Computed values

| Crystal | Symmetry | Case | Method | Remark | Result | experiment |
|---|---|---|---|---|---|---|
| BaSnN2C2S2Cl2 | Pm, #6 | (001) plane strained biaxially by +1.6% | DFT (PBEsol) | doubtful | hole effective mass mh* harmonically averaged over directions 1.040 mₑ | - |
| La2CuGa | P4/mmm, #123 | - | MACE-MPA-0 (machine-learned potential) | without LO-TO splitting | highest Γ-point phonon frequency 119 cm⁻¹ | - |
| ZrPt3Si3Ge | Pm, #6 | (001) plane strained biaxially by +1% | DFT (PBEsol) | - | distance from Zr to its farthest first-shell neighbor 3.361 Å; out-of-plane strain ε⊥ for the (001) orientation -1.332 % | - |
| YInAl2N4 | P2/m | - | DFT (PBE) | - | hole effective mass mh* harmonically averaged over directions 0.586 mₑ | - |
| PdFe | P-6m2, #187 | - | PET-OMat-S (machine-learned potential) | - | E_f 0.00 eV atom⁻¹ | - |
| Li2CdSn | Fm-3m, #225 | - | PET-MAD-S 1.6 (machine-learned potential) | - | E_f -0.33 eV atom⁻¹ | - |
| Zr3V2S2Se8 | P3m1, #156 | - | PET-OMat-S (machine-learned potential) | doubtful: it includes the strain energy of another functional's geometry | E_f -1.04 eV atom⁻¹ | - |
| sc arsenic | - | - | rSCAN | - | cell volume per atom 20.0 Å^3/atom | As (R-3m): volume 21.33 Å³/atom (78 K, diffraction) |